1. LaSO₃Cl (P2₁/m): DFT-r2SCAN static εr 9
2. GaCl2I (P-1), at 1 GPa: HSE06+D3 cell length a 6.611 Å, b-axis lattice constant 6.607 Å, c-axis length 7.206 Å, ρ 3.613 g/cm^3, ⟨dNN⟩ 2.250 Å, minimum first-shell coordination distance d_min of Ga 2.127 Å
3. Mg3Sn3S2Se4 (P-3m1): DFT-PBEsol c33 108.5 GPa, c44 41.23 GPa, Hill-averaged Poisson ratio 0.298, polycrystalline longitudinal sound velocity 4.417 km s⁻¹, transverse acoustic velocity vT in polycrystalline form 2.368 km s⁻¹, elastic Debye temperature θD 279.8 K
4. IrAl₅ (Pmmm), +2.4% biaxial strain in the (010) plane: DFT-PBEsol mean atomic volume 15 A^3/atom
5. sodium biselenate (I4̄): DFT-HSE06 theoretical bandgap energy 5.2 eV
6. NaGeAs (R3m): PBEsol on HSE06 bands + SOC (remark: doubtful) 300 K ab-plane hole mobility μh 10.14 cm²/(V s)
7. MnSc2O (R3m): r2SCAN+rVV10 near-Fermi-level density of states (DOS, window half-width ≈ 0.2 eV) 0.558 states/eV per atom, ⟨vF⟩ 2.927 10⁵ m/s, spin polarization ratio near the Fermi energy -19.66 %, highest spin moment of any atom 3.740 Bohr magnetons
8. Fe5Ni (P4/mmm): r2SCAN+SOC (remark: not the ground state) net spin moment 2.4 Bohr magnetons per atom
9. Mg₂HgZn₂Se₅ (R3m), +3% uniaxial strain along [11-20], other dimensions held: DFT-r2SCAN (remark: without LO-TO splitting) highest Γ-point phonon frequency 314 1/cm
10. NbRuGe (P-6m2): DFT-r2SCAN (remark: without LO-TO splitting) highest Γ-point phonon frequency 268 1/cm
11. β-trigermanium tetranitride: PET-MAD-S 1.6 (machine-learned potential) enthalpy of formation -0.2 eV per atom [observed: Ge3N4 (phase not stated): formation enthalpy -65.27 kJ/mol (298 K)]
12. CSi₂Ge₃ (Imm2): DFT-PBEsol softest optical mode frequency at q = 0 (negative if unstable) 87.90 1/cm
13. beta-Y2Si2O7 (C2/m): M05-2X theoretical bandgap energy 9.6 eV
14. La₂HfZrO₇ (Cm): DFT-PBEsol B0 103 GPa
15. Si₃Ge₂Sn (I4̄m2): DFT-PBEsol enthalpy of formation 0.1 eV per atom
16. YTiC (P4/nmm): DFT-HSE06 near-Fermi-level density of states (DOS, window half-width ≈ 0.2 eV) 0.430 states/eV per atom, VRH shear modulus G 78.26 GPa, Hill Young's modulus EH 191.4 GPa, c11 209.1 GPa, c12 59.10 GPa, c13 74.04 GPa
17. Ti₃Mo₂ (R3̄m), -1% biaxial strain in the (0001) plane: EAM (force field) softest optical mode frequency at q = 0 (negative if unstable) 172.6 1/cm
18. Hg₂Zn₂Se₃S (C2): DFT-PBEsol transverse acoustic velocity vT in polycrystalline form 1.768 km s⁻¹, elastic Debye temperature θD 203.7 K
19. SrMgAl₃ (I4̄m2): DFT-r2SCAN cell length a 4.476 Å, c-axis length 11.77 Å, ρ 2.717 g/cm^3, ⟨dNN⟩ 2.839 Å
20. gallium orthotantalate (C2/m): DFT-r2SCAN (remark: doubtful) reciprocal of the direction-averaged inverse hole effective mass 2.639 m_e
21. YPt (Cmcm): r2SCAN+rVV10 near-Fermi-level density of states (DOS, window half-width ≈ 0.2 eV) 0.675 states/eV per atom, ⟨vF⟩ 4.837 10⁵ m/s
22. titanium(IV) telluride (P6₃mc), +4.5% biaxial strain in the (0001) plane: rVV10 theoretical bandgap energy 0.0 eV [observed: unstrained TiTe2 (P-3m1): band gap 0 eV (metallic, no gap)]
23. Mn₂RuAl₃ (P4/mmm): r2SCAN+rVV10 near-Fermi-level density of states (DOS, window half-width ≈ 0.4 eV) 0.431 states/eV per atom, spin polarization ratio near the Fermi energy -25.34 %, highest spin moment of any atom 3.152 Bohr magnetons
24. InAl2NP2 (Imm2), at 4 GPa: DFT-PBEsol (remark: without LO-TO splitting) highest Γ-point phonon frequency 739 1/cm